Calculated properties

## lithiophilite (LMP), structure relaxed with r2SCAN+D3
HSE06 results
remark: on the structure from r²SCAN+D3, of the electrons alone, at long wavelengths
optical index n: 1.68
birefringence Δn: 0.0144
observed: refractive index 1.682 (lithiophilite, at 589 nm, greatest principal value), size of the birefringence 0.014 (lithiophilite, at 589 nm, approximate maximum birefringence)

## C15 NbCr2 (Fd-3m)
PBE results
lattice parameter a: 6.946 Å
observed: a = 6.95 Å (MgCu2 type)

## cadmoselite (cadmium selenide)
RPBE results
mean atomic volume: 31.0 Å³/atom
observed: volume 28.05 Å³/atom (diffraction)

## trigonal lithium hexafluorozirconate
r2SCAN+D3 results
lattice parameter a: 4.924 Å
c: 4.626 Å
observed: a = 4.98, c = 4.66 Å

## delafossite CoPdO2 (R-3m)
AM05 results
elastic stiffness coefficient c33: 562 GPa
elastic stiffness coefficient c44: 62.0 GPa
elastic stiffness coefficient c66: 99.9 GPa

## Co2TiGa (Fm-3m)
HSEsol results
remark: in its own antiferromagnetic order
magnetization M: 0.00 Bohr magnetons per atom
observed: saturation moment per atom 0.188 μB (L2_1)

## dwornikite (NiSO4·H2O)
r2SCAN+D3 results
remark: in its own antiferromagnetic order
magnetization M: 0.00 Bohr magnetons per atom

## lithium metaborate (No. 14)
r2SCAN0 results
theoretical VBM–CBM gap: 8.64 eV
observed: optical gap 7.56 eV (vacuum-UV transmission cutoff)